crystal; space group; system; observed; method; remark; result
PtCuF6; P-1, #2; temperature: 300; -; Boltzmann equation in the hybrid HSE06; without scattering by spins; "average κ_L at 300 K (HSE06, BTE) 2.94 W m⁻¹ K⁻¹; κ_L along the lowest-κ_L direction (HSE06, 300 K) 1.90 W m⁻¹ K⁻¹; lattice thermal conductivity anisotropy κ_max/κ_min at 300 K (HSE06) 2"
LiBTe2; I-42d, #122; -; -; DFT (r2SCAN); -; "shear modulus μ 22 GPa; elastic modulus (E) 56 GPa"
CaO; P63/mmc, #194; wavelength: 193, thickness: 2000, diameter: 50, bias: 3, gap: HSE06, bands: semilocal; -; HSE06, without spin-orbit coupling; -; calculated photodiode E_g 4.57 eV
FeLaBa2O6; Fm-3m, #225; -; -; r2SCAN+U; -; heat of formation -2.64 eV atom⁻¹
SnCu2CaGeTe4; Cm, #8; -; -; hybrid DFT (HSE06); -; calculated E_g (direct) 0.92 eV
Ge3P4; Pnma, #62; temperature: 300; -; DFT (r2SCAN); -; r2SCAN BTE lattice thermal conductivity along c at 300 K 47.25 W m⁻¹ K⁻¹
PbGeTeSe; R3m, #160; -; -; r2SCAN+rVV10; -; "calculated density 7.14 g/cm3; E_compound − E_competing phases 44 meV per atom; cohesive energy (E_coh) 3.40 eV atom⁻¹"
RhNiTeO6; P42nm, #102; -; -; r2SCAN+U; -; "shear modulus μ 96 GPa; elastic modulus (E) 250 GPa"
CaO2; C2/c, #15; gap: HSE06, wavelength: 589, thickness: 500; -; r2SCAN with independent particles and HSE06's gap, at 589 nm; -; "index of refraction at λ = 589 nm (if hν is below the direct bandgap) 1.77; birefringence Δn at 589 nm for a photon energy below the direct gap 0.205"
Zn3SiAs4; I-42m, #121; -; -; r2SCAN+rVV10; -; "calculated density 5.06 g/cm3; E_compound − E_competing phases 99 meV per atom; cohesive energy (E_coh) 2.90 eV atom⁻¹; electronic DOS g(E_F) 0.49 per eV per atom"
MgO2; I4/mcm, #140; -; -; r2SCAN, harmonic; -; "lowest Γ-point optical phonon frequency (r2SCAN, negative if imaginary) 278 cm⁻¹; max. phonon frequency at q = 0 (r2SCAN, without NAC) 921 cm⁻¹; ω_min at cell-doubling q-points (r2SCAN, negative if imaginary) 153 cm⁻¹; r2SCAN most negative phonon frequency (0 if no imaginary modes) 0 cm⁻¹; maximum phonon wavenumber at the r2SCAN level 921 cm⁻¹; mean phonon wavenumber at the r²SCAN level 417 cm⁻¹"
ordered GeTe0.75S0.25; C2/m, #12; -; -; r2SCAN+rVV10; -; bulk modulus B 28 GPa
BiYTe3(001) surface; Fddd, #70; -; -; DFT (r2SCAN); -; surface energy γ 0.20 J/m2
Al2MgSe4; I-42m, #121; -; -; r2SCAN+rVV10; -; heat of formation -1.13 eV atom⁻¹
Co4MnY; F-43m, #216; -; -; DFT-PBEsol; -; "phonon-limited electrical resistivity at 300 K in the lowest-resistivity direction 20.90 μΩ cm; mean current spin polarization ⟨P⟩ (e-ph scattering only) 76 %; magnitude of the mean phonon-limited current spin polarization 76 %; maximum current spin polarization in any direction (electron–phonon scattering only) 76 %"
Pt6TiLu5; Amm2, #38; -; -; DFT (r2SCAN); -; "calculated density 14.54 g/cm3; E_compound − E_competing phases 41 meV per atom; cohesive energy (E_coh) 6.31 eV atom⁻¹; electronic DOS g(E_F) 0.68 per eV per atom"
alpha-SnS; Pnma, #62; non-spin-polarized; "SnS (Pnma): density 5.08 g/cm³ (288 to 298 K); SnS (orthorhombic, Pnma): smallest direct gap 1.3 eV"; r2SCANh; -; "calculated E_g (direct) 0.92 eV; calculated density 4.86 g/cm3"
ordered Hf0.5Zr0.5N; R-3m, #166; -; -; r2SCAN, from the Fermi surface; -; mean intraband plasma frequency 3.08 eV
AlPt3O6; R3m, #160; -; -; DFT (r2SCAN); -; magnetic moment 0.00 Bohr magnetons per atom
hexagonal Laves phase Be2W; -; -; -; DFT (r2SCAN); -; "shear modulus μ 186 GPa; elastic modulus (E) 439 GPa"
AuAlSi2As4; I-4; temperature: 300; -; Boltzmann equation in PET-MAD, on a structure that the potential relaxed and DFT didn't; -; "thermal-conductivity-weighted median phonon mean free path at 300 K from the BTE with a machine-learning interatomic potential 18.0 nm; κ_ph(300 K) along a from Boltzmann transport with a machine-learned force field 3.69 W m⁻¹ K⁻¹; bb component of the lattice thermal conductivity tensor at 300 K (BTE with MLIP force constants) 3.69 W m⁻¹ K⁻¹; c-axis lattice thermal conductivity at 300 K from the Boltzmann transport equation with a machine-learned potential 2.80 W m⁻¹ K⁻¹"
delta1-MoN; -; -; MoN (hexagonal delta, P63mc): bulk modulus 335 GPa (powder, synchrotron XRD in diamond-anvil cell); DFT (r2SCAN); -; bulk modulus B 371 GPa
Sc2PS; R-3m, #166; -; -; DFT-PBEsol; -; "calculated density 3.60 g/cm3; electronic DOS g(E_F) 0.36 per eV per atom"
Pd12P2H5; P4mm, #99; -; -; DFT-PBEsol; -; "Allen–Dynes logarithmic average frequency 25.5 meV; clean-limit London penetration depth 50 nm; superconducting coherence length in the clean limit 452 nm; relative spread of the superconducting gap Δ_k across the Fermi surface 133 %; λ⟨ω²⟩ 733 meV²"